{"formula": "As2SSe2", "sg": "R-3m", "case": "at 2 GPa", "xc": "HSE06+D3(BJ)", "mean atomic volume [Å^3/atom]": 20}
{"formula": "ZnS", "sg": "P3m1", "case": "at 6 GPa", "xc": "DFT (PBEsol)", "mean atomic volume [Å^3/atom]": 18, "observed": "ZnS (8-layer polytype, P63mc) at ambient pressure: volume = 19.71 Å³/atom (diffraction)"}
{"formula": "WMo3S4Se2Te2", "sg": "P3m1", "case": "P3m1 atomic arrangement with 4% mixed pairs", "xc": "r2SCAN+D3(BJ)", "mean atomic volume [Å^3/atom]": 20}
{"formula": "Pb3MgO", "sg": "Pm-3m", "xc": "HSE06 hybrid DFT", "mean atomic volume [Å^3/atom]": 25}
{"formula": "Cu2ZnGeSTe3", "sg": "Amm2", "xc": "SOGGA11", "remark": "doubtful: it relaxed to a cell whose proportions differ from the given one's by over 8%", "mean atomic volume [Å^3/atom]": 25}
{"formula": "SrIn6Zn4", "sg": "P-6m2", "xc": "HISS", "mean atomic volume [Å^3/atom]": 23}
{"formula": "Nb2W3Ni", "sg": "C2", "case": "at 8 GPa", "xc": "DFT (PBEsol)", "mean atomic volume [Å^3/atom]": 15}
{"formula": "Cu5CoPd3Pt", "sg": "Pmm2", "xc": "DFT (PBEsol)", "mean atomic volume [Å^3/atom]": 13}
{"formula": "Ba2ULi2S5", "sg": "C2/m", "xc": "DFT (PBEsol)", "mean atomic volume [Å^3/atom]": 23}
{"formula": "PtAgF6", "sg": "R-3", "case": "at 4 GPa", "xc": "DFT-LDA", "mean atomic volume [Å^3/atom]": 12}
{"formula": "Ga3Al4As6Sb", "sg": "Imm2", "xc": "HSE06 hybrid DFT", "mean atomic volume [Å^3/atom]": 24}
{"formula": "Co2Ni3Cu2Al7", "sg": "Amm2", "case": "(010)-plane biaxial strain: -3%", "xc": "MACE-MPA-0 (machine-learned potential)", "mean atomic volume [Å^3/atom]": 12}
{"formula": "La2Lu2SiGeO", "sg": "Cmcm", "xc": "SevenNet-l3i5 (machine-learned potential)", "mean atomic volume [Å^3/atom]": 23}
{"formula": "YScNb3C4", "sg": "Cm", "case": "(001)-plane biaxial strain: +2.4%", "xc": "PET-OMAD-S (machine-learned potential)", "mean atomic volume [Å^3/atom]": 14}
{"formula": "SmO2", "sg": "C2/m", "xc": "MACE-MPA-0 (machine-learned potential)", "mean atomic volume [Å^3/atom]": 14}
{"formula": "Tl2LiTiCl6", "sg": "P-3m1", "xc": "SevenNet-0 (machine-learned potential)", "mean atomic volume [Å^3/atom]": 28}
{"formula": "Sc6As4TeS", "sg": "C2/m", "xc": "r2SCAN meta-GGA", "mean atomic volume [Å^3/atom]": 21}
{"formula": "CI2Se4", "sg": "Pna21", "xc": "DFT-LDA", "remark": "doubtful: it relaxed to a cell whose proportions differ from the given one's by over 8%", "mean atomic volume [Å^3/atom]": 28}
{"formula": "HgZn4S2Te3", "sg": "Cm", "case": "(001)-plane biaxial strain: -2.25%", "xc": "HSE06 hybrid DFT", "mean atomic volume [Å^3/atom]": 26}
{"formula": "LiAgAl2Sn2Se8", "sg": "Imm2", "xc": "DFT (PBEsol)", "mean atomic volume [Å^3/atom]": 23}
{"formula": "C2Cl4N3P", "sg": "Cmcm", "xc": "HSE06+D3", "mean atomic volume [Å^3/atom]": 21}
{"formula": "Nb2V6SiGe3", "sg": "C2", "xc": "MACE-MPA-0 (machine-learned potential)", "mean atomic volume [Å^3/atom]": 15}
{"formula": "Pt3FePdNi3", "sg": "P4mm", "xc": "MACE-MPA-0 (machine-learned potential)", "mean atomic volume [Å^3/atom]": 14}
{"formula": "MnCo", "sg": "Pm-3m", "case": "+1.5% uniaxial strain along [001]", "xc": "MS1", "mean atomic volume [Å^3/atom]": 11}
{"formula": "Ti3Pb", "sg": "I4/mmm", "xc": "r2SCAN meta-GGA", "mean atomic volume [Å^3/atom]": 19}
{"formula": "Cu2CdGeSe4", "sg": "Aem2", "xc": "SevenNet-l3i5 (machine-learned potential)", "mean atomic volume [Å^3/atom]": 24}
{"formula": "Ag4SnSb", "sg": "P4mm", "xc": "DFT-LDA", "mean atomic volume [Å^3/atom]": 19}
{"formula": "TiSn3S4Te4", "sg": "C2", "case": "(100)-plane biaxial strain: +1.5%", "xc": "DFT (PBEsol)", "mean atomic volume [Å^3/atom]": 27}
{"formula": "Sn2S3Se", "sg": "C2/m", "xc": "rev-vdW-DF2", "mean atomic volume [Å^3/atom]": 24}
{"formula": "SeBr3", "sg": "Cm", "xc": "rev-vdW-DF2", "mean atomic volume [Å^3/atom]": 31}
{"formula": "fergusonite LuNbO4", "sg": "C2/c", "xc": "optB86b-vdW", "mean atomic volume [Å^3/atom]": 12}
{"formula": "AsAlNSb", "sg": "P3m1", "xc": "r2SCAN meta-GGA", "mean atomic volume [Å^3/atom]": 21}